LuFe2O4 (R-3m) by BLYP (remark: in its own antiferromagnetic order) => magnetic moment 0.00 μB per atom; vs measured: net moment 0.414 μB/atom (a saturated moment, from the magnetisation)
rocksalt ZrN (Fm-3m) by BLYP => bulk modulus 232 GPa; vs measured: bulk modulus 248 GPa
Cl2 Mo1 O1 (C2/m) by HSEsol (remark: in its own antiferromagnetic order) => magnetic moment 0.00 μB per atom
lacunar spinel AlV₄S₈ (F-43m) by revPBE+D3 => lattice constant a 9.447 Å; vs measured: a = 9.688 Å (single crystal, single-crystal X-ray diffraction)
Tl2CdSnSe4 (I-42m) by PBE0 => lattice constant a 8.192 Å, lattice constant c 6.946 Å; vs measured: a = 8.049, c = 6.857 Å (polycrystal, powder X-ray diffraction)
Li2 Mo1 O6 Te1 (P2₁/c) by DFT (r2SCAN) => formation energy -1.93 eV per atom
B8 Na2 O13 (P2₁/c) by SCAN => formation energy -2.60 eV per atom; vs measured: formation enthalpy -5902.8 kJ/mol (298 K)
NaLiHSiB3O8 (P21/c) by r2SCANh => formation energy -2.54 eV per atom